Simulation summary

Q: What does r2SCAN+rVV10 give for rhombohedral LaOF?
A: The volume per atom is 15.8 A^3/atom.
Experiment gives it a volume of 15.96 Å³/atom (diffraction).

Q: What does DFT-r2SCAN give for NdNi2P2 (space group I4/mmm)?
A: The ΔHf is -1.06 eV per atom.

Task: estimate the DFT-r2SCAN result for a (1 0 1)-oriented surface of Er5Pt3 (space group I4/mcm).
Answer: work function 3.41 eV

Q: What does r2SCAN+rVV10 give for K2ThP2 (space group P-3m1)?
A: The net magnetic moment μ is 0.00 μB/atom.

Task: estimate the DFT code (PBEsol) result for Ru: the Ru(0001) surface with 1 Cl, 1 O and 2 H added, structure 08bd7f.
Answer: energy relative to the initial configuration -0.18 eV

Q: What does DFT-r2SCAN give for Er4ReHO3(C2O4)2(HPO3)3·8H2O (space group P1)?
A: The ΔHf is -1.73 eV per atom.

Task: estimate the r2SCAN with spin-orbit coupling, ΔSCF scaled to measurement result for zircon-type HfSiO4.
Answer: Bi³⁺ A-band absorption energy 5.27 eV

Task: estimate the DFT-r2SCAN result for SrAl2Si2 (space group P-3m1).
Answer: ΔHf -0.36 eV per atom

Q: What does r2SCAN+D4 give for CdCl2 (space group P-3m1)?
A: The net magnetic moment μ is 0.00 μB/atom.

Task: estimate the DFT-r2SCAN result for Ti4N5 (space group P-1).
Answer: density ρ 4.71 g cm⁻³, cohesive energy of the solid 6.46 eV per atom and DOS(EF) 0.21 per eV per atom

Task: estimate the DFT-HSE06 result for rhombohedral SbI3 (space group R-3).
Answer: calculated Eg^dir 2.64 eV
When it is measured, the band gap is 2.3 eV.

Task: estimate the RPBE result for a (0 0 1)-oriented surface of CeCo2GeSi (space group I4mm).
Answer: E_ads(N) from RPBE -1.14 eV

Q: What does r2SCAN+rVV10 give for a (1 1 0)-oriented surface of LiSc2Ru (space group Fm-3m)?
A: The specific surface energy is 1.65 J/m2.

Q: What does DFT-r2SCAN give for Ba3Zn6Si4TeO20 (space group C2/m)?
A: The shallow-donor binding energy in the hydrogenic effective-mass approximation is 71.86 meV, the effective donor Bohr radius aD is 9.0 Å and the static dielectric constant for point-charge screening is 11.7.

Task: estimate the DFT-r2SCAN result for stetindite (CeSiO4).
Answer: ΔHf -3.35 eV per atom
In the lab, it shows a formation enthalpy of -1972 kJ/mol (powder, 298 K, oxide melt solution calorimetry).

Q: What does DFT-r2SCAN give for BaRuGe (space group Cmcm)?
A: The ΔHf is -0.50 eV per atom.

Task: estimate the VASP (PBEsol) result for BP, doped with 10^19.7 cm⁻³ Be, grown at 1100 °C with anion share 0.2 (remark: in holes, at the solubility limit).
Answer: log10 doping limit (cm⁻³) 19.73

Task: estimate the DFT-r2SCAN result for LaOs2Si2 (space group I4/mmm).
Answer: ΔHf -0.76 eV per atom

Task: estimate the DFT-r2SCAN result for Sc2Ni2Cl (space group P6_3/mmc).
Answer: ΔHf -0.81 eV per atom

Task: estimate the DFT-PBE result for RbNi2P2 (space group I4/mmm).
Answer: net magnetic moment μ 0.00 μB/atom

Task: estimate the DFT-r2SCAN result for ThPd2Ge2 (space group I4/mmm).
Answer: density ρ 10.35 g cm⁻³, E_compound − E_competing phases -52 meV per atom, cohesive energy of the solid 5.21 eV per atom and DOS(EF) 0.41 per eV per atom

Q: What does RPBE give for a (0 0 1)-oriented surface of SmNiBi2 (space group P2_1/m)?
A: The E_ads(C) from RPBE is 3.70 eV, the CH3 adsorption energy using the revised PBE functional of Hammer, Hansen and Nørskov is 0.83 eV and the ΔE(*C) − ΔE(*CH3) (GGA-RPBE) is 2.87 eV.

Q: What does r2SCAN+rVV10 give for Hf2Tl (space group P4/nmm)?
A: The density ρ is 13.47 g cm⁻³, the cohesive energy of the solid is 5.15 eV per atom and the DOS(EF) is 0.86 per eV per atom.

Task: estimate the VASP (RPBE) result for Rh-covered Ru(0001) held at 90 °C under 100 Pa.
Answer: lowest energy of exchange with the subsurface layer 0.35 eV, barrier for the reaction of atomic oxygen with atomic hydrogen 1.23 eV, forward activation energy of the OH + H step 0.88 eV and log10 of the time to clean the surface in seconds 4.09